1. PtIrCu2 [#160]: DFT (PBEsol) enthalpy of formation 0.04 eV atom⁻¹
2. Pt2In [#194], P = 20 GPa: DFT (PBEsol) cell volume per atom 15.3 Å^3/atom
3. B2 FeAl: DFT (PBE) lattice constant a 2.874 Å, crystal density 5.795 g/cm^3, mean NN distance 2.489 Å, smallest first-neighbour distance of aluminum 2.489 Å, longest Al–X distance (X = first-shell neighbor) 2.489 Å; vs measured: a = 2.903 Å (CsCl type), density 5.6 g/cm³
4. B3N2As [#187]: PET-OMat-S (machine-learned potential) (remark: doubtful: it includes the strain energy of another functional's geometry) enthalpy of formation -0.18 eV atom⁻¹
5. Hg4SSe3 [#156]: AM05 arithmetic mean of the Voigt and Reuss shear moduli 12.61 GPa, isotropic Young's modulus in the Voigt–Reuss–Hill (VRH) scheme 35.07 GPa, single-crystal elastic constant C11 71.85 GPa, single-crystal elastic constant C12 48.67 GPa, single-crystal elastic constant C13 39.89 GPa, single-crystal elastic constant C33 79.26 GPa
6. LiPF6 [#148]: DFT (r2SCAN) cell volume per atom 10.5 Å^3/atom
7. KLaZr2O6 [#38]: rVV10+U hole effective mass (harmonic mean over directions) 1.423 m₀
8. Sn2CO2, sheet, +1.5% biaxial strain in its plane: DFT (PBE) CBM depth below vacuum 6.10 eV
9. WSi3O8 [C2]: DFT (PBEsol) (remark: doubtful: a missing or small moment may come from starting with too little spin, or none) cell volume per atom 16.4 Å^3/atom
10. GaAl2N3 [#36], sheared by +3% between the [010] and [100] axes: PBE+D3 calculated minimum direct band gap 3.520 eV; vs measured: GaAl2N3 (alloy, P63mc): band gap 4.87 eV (film, optical transmittance and reflectance)
11. NbTiGe2 [#65]: DFT (PBE) (remark: without LO-TO splitting) ω_max(Γ) 277 1/cm
12. Sc3GaO6 [#155], ordered R32 structure with 50% unlike-atom pairs: SevenNet-0 (machine-learned potential) E − E(R3 ordering) 4.261 meV atom⁻¹